DFT results

crystal, space group, system, experimental value, functional, result
SrInMnO4, Pnma, -, -, r²SCAN, net magnetic moment μ 0.00 μ_B/atom
RbSnBr3, Pm-3m, -, -, DFT-LDA, Voigt–Reuss–Hill shear modulus 9.45 GPa; isotropic Young's modulus in the Voigt–Reuss–Hill (VRH) scheme 25.09 GPa; C11 59.30 GPa; C12 6.68 GPa; C44 3.96 GPa
Ba2LaNbO6, Pmm2, -, "Ba2LaNbO6 (C2/m): volume 15.61 Å³/atom (300 K, diffraction)", GGA-PBEsol, volume 17.6 Å³/atom
GeSSe, P3m1, -, -, PBE+D3(BJ), Voigt–Reuss–Hill shear modulus 22.70 GPa; isotropic Young's modulus in the Voigt–Reuss–Hill (VRH) scheme 57.12 GPa; C11 129.3 GPa; C12 42.96 GPa; C13 14.96 GPa; C33 34.04 GPa
Al3NPAs, P3m1, -1.6% biaxial strain in the (0001) plane, -, GGA-PBE, E_strain 5.137 meV per atom; average in-plane stress (σxx + σyy)/2 (tensile > 0) -2.753 GPa
high tridymite (SiO2), -, -3% biaxial strain in the (11-20) plane, -, PBE+D3(BJ), E_strain 20.10 meV per atom; average in-plane stress (σxx + σyy)/2 (tensile > 0) -6.090 GPa
Sr5Co2CrO10, Cm, -, -, PBE+U, cell parameter a 7.517 Å; unit-cell edge length b 7.660 Å; c lattice constant 9.766 Å; lattice parameter β (conventional cell) 112.6 degrees
BaPd2PGe, P4mm, -, -, SCAN, density of states within about 0.2 eV of the Fermi energy 0.341 states/eV per atom
YAlInN3, P3m1, -, -, DFT-LDA, calculated electronic band gap 1.49 eV
2H-CuAlO2, -, -, "CuAlO2 (R-3m): electronic permittivity 3.6 (single crystal, along c, refractive index from interference fringes)", r²SCAN, softest optical mode frequency at q = 0 (negative if unstable) 76.72 cm^-1; direction-averaged optical dielectric constant 5.252
HfSiO4, Cmmm, at 1.5 GPa, HfSiO4 (amorphous) at ambient pressure: band gap 6.0 eV, GW (G₀W₀@PBE), calculated electronic band gap 3.78 eV
BaCr2B2O7, C2, -, -, r²SCAN, net magnetic moment μ 0.00 μ_B/atom
InGaAlSb3, P3m1, +3.6% uniaxial strain along [11-20], -, GGA-PBE, E_strain 7.632 meV per atom; applied uniaxial stress (σ > 0 for tension) 2.097 GPa
Sn, P6_3/mmc, +1.6% biaxial strain in the (11-20) plane, -, vdW-DF-cx, density of states within about 0.2 eV of the Fermi energy 0.051 states/eV per atom; E_strain 4.440 meV per atom; average in-plane stress (σxx + σyy)/2 (tensile > 0) 1.191 GPa
CdHg2S3, C2, -, -, PBE0@PBE, calculated electronic band gap 2.72 eV
ordered Ga0.5In0.5N, R-3m, on the lattice of ScInN2, "Ga0.5In0.5N (alloy, wurtzite, P63mc): band gap 1.75 eV (film, 295 K, optical absorption)", GGA-PBEsol, calculated electronic band gap 0.00 eV